DFT results

When HfCo2Si2 [I4/mmm] (+2.4% shear strain between [100] and [001]) is calculated with HISS, the lowest optical phonon frequency at Γ (imaginary shown as negative) is 139.7 cm-1.

When NiCu2Ta4 [Cmmm] is calculated with r2SCAN, the average distance d_avg from Ni to the 4 nearest atoms is 2.447 Å.

When Cs2AgCl [Cmcm] is calculated with PET-MAD-S 1.6 (machine-learned potential), the K_0 is 13 GPa.

When Li2NaSe9 [Imm2] is calculated with r2SCAN, the volume per atom is 24.6 Å3/atom.

When Sn2TiS3Se3 [P3m1] is calculated with LDA (remark: doubtful: the gap is so narrow that the bands may be crossed or inverted), the calculated E_g^dir is 0.230 eV.

When MgTiPtCu [F-43m] (on the lattice of MgTiPtPd) is calculated with WC, the electronic DOS in a window of about ±0.2 eV centered on the Fermi energy is 0.837 states/eV per atom and the average band velocity magnitude at E_F is 3.065 10⁵ m/s.

When LuAt3 [Cmcm] is calculated with r²SCAN+D3(BJ), the calculated E_g^dir is 2.262 eV.

When Rb2SeBr4 [I4/mmm] is calculated with rSCAN, the volume per atom is 38.4 Å3/atom.

We ran PBEsol on Pb2BaTe3 [P-3m1] (on the lattice of BaSn2Te3) and found that its lowest optical phonon frequency at Γ (imaginary shown as negative) is 48.04 cm-1.

We ran PBEsol on InCuBaSi2 [I-4m2] and found that its lowest optical phonon frequency at Γ (imaginary shown as negative) is 37.34 cm-1.

We ran r2SCAN on AlCuS2 [P63/mmc] (-1.2% uniaxial strain along [11-20]) (remark: without LO-TO splitting) and found that its highest-frequency Γ mode without LO–TO splitting is 507 cm-1. In experiments on unstrained AlCuS2 (I-42d), the highest zone-centre phonon is 446 cm⁻¹ (single crystal, 300 K, Raman scattering).

When AgCo2Ru [P3m1] (at 6 GPa) is calculated with OFR2, the net magnetic moment μ is 0.77 μB/atom.